First-principles data

We ran GW (G₀W₀@PBE) on O4SiSn in Cmmm, No. 65 (-2% biaxial strain in the (001) plane) and found that its calculated bandgap is 4.5 eV.
We ran PBEsol on Ge4Ni2PdTi in Pm, No. 6 and found that its calculated bandgap is 0.0 eV.
When SrSnO3 (strontium tin oxide) in P4/mbm, No. 127 (+1.6% biaxial strain in the (001) plane) is calculated with PBE, the εzz (z normal to the (001) plane) is -1.040 %.
We ran PBEsol on Nd2CuO4 (neodymium copper oxide) in I4/mmm, No. 139 (-0.75% biaxial strain in the (001) plane) and found that its average volume per atom is 13 Å^3/atom. Experiment gives unstrained Nd2CuO4 (I4/mmm) a volume of 13.45 Å³/atom (20 K, diffraction).
We ran PBE on Cs2ZrF4Br2 in P4/mmm (-1% uniaxial strain along [001]) and found that its average volume per atom is 28 Å^3/atom.
When Co3Rh in P-6m2, No. 187 is calculated with r2SCAN, the average DOS within approximately ±0.4 eV of the Fermi level is 0.911 states/eV per atom and the largest on-site spin moment is 1.888 μ_B.
We ran r2SCAN on Cu3SbSe4 in I-42m, No. 121 (+3% biaxial strain in the (001) plane) and found that its average DOS within approximately ±0.2 eV of the Fermi level is 0.286 states/eV per atom, its strain energy per atom is 8.293 meV/atom and its mean biaxial stress (tension positive) is 1.934 GPa.
We ran revTPSS on HfLaNO2 in Pmma, No. 51 (at 6 GPa) and found that its electron effective mass m* is 0.48 mₑ.
When Cd2STe in P6_3mc, No. 186 (P3m1 order with 50% unlike pairs) is calculated with PBE (remark: doubtful: it includes the strain energy of another functional's geometry), the E_rel (reference: P3m1 ordering, 25% unlike pairs) is 4.278 meV/atom.
When NiSi in Pmmn (-1.5% uniaxial strain along [001]) is calculated with r2SCAN (remark: without LO-TO splitting), the highest Γ-point phonon frequency is 447 cm⁻¹. As measured, NiSi (Pnma) has a highest zone-centre phonon of 398 cm⁻¹ (film, Raman scattering at room temperature).
When GaSi11 in Cm is calculated with PET-MAD-S 1.6 (machine-learned potential), the average volume per atom is 16 Å^3/atom.
We ran MACE-MPA-0 (machine-learned potential) on CaZn6O7 in Imm2 (remark: without LO-TO splitting) and found that its highest Γ-point phonon frequency is 517 cm⁻¹.
When B2 YZn is calculated with PBEsol, the cell length a is 3.519 Å, the density is 5.881 g cm⁻³ and the mean nearest-neighbour distance is 3.047 Å. As measured, it has a = 3.577 Å.
When a 2D sheet of NbS4Ta is calculated with HSE06, the calculated bandgap is 0.0 eV.
When CN2NbZr2 in P-3m1, No. 164 (on the lattice of Zr2VCN2) is calculated with vdW-DF, the average DOS within approximately ±0.2 eV of the Fermi level is 0.309 states/eV per atom.
We ran PBEsol on CoO6Sr2Ti in P4/mmm, No. 123 (+3% uniaxial strain along [001]) (remark: doubtful: the k-mesh, or the interpolation on it, may be too coarse) and found that its largest on-site spin moment is 1.292 μ_B.
When CdS5Zn4 in P3m1, No. 156 (-1% biaxial strain in the (0001) plane) is calculated with SevenNet-l3i5+D3(BJ) (machine-learned potential), the average volume per atom is 20 Å^3/atom.
We ran rev-vdW-DF2 on Al2Sn in I4/mmm, No. 139 (on the lattice of Al2Pb) (remark: doubtful: it relaxed to a cell whose proportions differ from the given one's by over 8%) and found that its average DOS within approximately ±0.2 eV of the Fermi level is 0.481 states/eV per atom and its average Fermi velocity is 11.63 10⁵ m/s.
We ran LDA on PbSeSnTe in Pmn2_1, No. 31 (at 6 GPa) (remark: doubtful: the gap is so narrow that the bands may be crossed or inverted) and found that its calculated bandgap is 0.1 eV.
We ran PBE on C2HfN2Nb3 in P-6m2, No. 187 and found that its elastic constant C33 is 593.6 GPa and its elastic constant C44 is 90.34 GPa.
When rock-salt scandium monophosphide is calculated with PBE, the bulk elastic modulus is 98 GPa.
We ran PBEsol on HfO10Zr4 in R-3m, No. 166 and found that its electron effective mass m* is 0.82 mₑ.
When CaCl2-type calcium dibromide in Pnnm, No. 58 is calculated with PBEsol, the cell length a is 6.506 Å, the lattice parameter b is 6.850 Å, the unit-cell parameter c is 4.304 Å, the density is 3.460 g cm⁻³, the mean nearest-neighbour distance is 2.871 Å and the shortest Ca–X distance (X in the first shell) is 2.871 Å. Experiment gives it a = 6.584, b = 6.871, c = 4.342 Å (diffraction, on the paper's own axes) and a density of 3.38 g/cm³ (rhombic).
We ran PBEsol on Pb4SSe2Te in Pmmm, No. 47 and found that its shear modulus (VRH average) is 28.83 GPa, its isotropic Young's modulus in the Voigt–Reuss–Hill (VRH) scheme is 73.16 GPa, its Voigt-Reuss-Hill Poisson ratio ν_VRH is 0.269, its isotropic aggregate VP is 3.330 km/s, its transverse wave speed cT in a polycrystalline solid is 1.873 km/s and its ΘD (elastic) is 202.0 K.